DFT results

Formula  Symmetry  System  Theory  Remark  Result  lab value
HfZrS3Se  Pm  -2% uniaxial strain along [001]  HSE06+D3  -  lattice constant a 6.128 Å; lattice constant b 3.685 Å; lattice constant c 6.219 Å; density 5.260 g/cm³; mean distance to the nearest neighbour 2.545 Å; shortest distance from S to its first shell of neighbours 2.514 Å  -
Pb3HfO8  Immm, orthorhombic  -  DFT-HSE06  doubtful: the cell and its end members may not have kept one structure  energy of mixing from PbO2 and HfO2 in the P42/mnm structure 18.61 meV/atom  -
ScInN2  Cm  -  DFT-r2SCAN  without LO-TO splitting  highest zone-center phonon frequency 611 cm-1  -
InMgLiO3  Imm2, orthorhombic  -  DFT-HSE06  -  calculated band gap 4.18 eV  -
Al2Au2Se3Te  C2, monoclinic  at 4 GPa  DFT-r2SCAN  -  static dielectric constant 13.6  -
NaBiF6  R-3  -  PBEsol+D3(BJ)  doubtful  hole mass (harmonic mean over directions) 7.772 m_e  -
WMoSr2O6  P-1, triclinic  -  PET-MAD-S 1.6 (machine-learned potential)  -  highest zone-centre vibration of the computed cell 702.6 cm⁻¹  -
Lu3MgO  Pm-3m, cubic  -  DFT-PBEsol  doubtful  density of states within about 0.2 eV of the Fermi level 0.456 states/eV per atom  -
tetragonal strontium titanium trioxide  I4/mcm, tetragonal  -  PBEsol0  -  calculated band gap 4.07 eV  band gap 3.26 eV (perovskite, single crystal, 3 K, optical absorption)
Ti2AlCu  P4/mmm  on the lattice of Ti2AlAg  DFT-HSE06  -  density of states within about 0.2 eV of the Fermi level 0.441 states/eV per atom; spin polarisation near the Fermi level 16.98 %; largest spin moment on one atom 0.883 μB  -
indium orthoniobate (InNbO4)  Pnc2, orthorhombic  +1.2% (001) biaxial strain  DD-r2SCANH  -  calculated band gap 5.45 eV  -
CoCaS2O8  C2/m, monoclinic  -  DFT-r2SCAN  -  volume 12.3 Å³/atom  -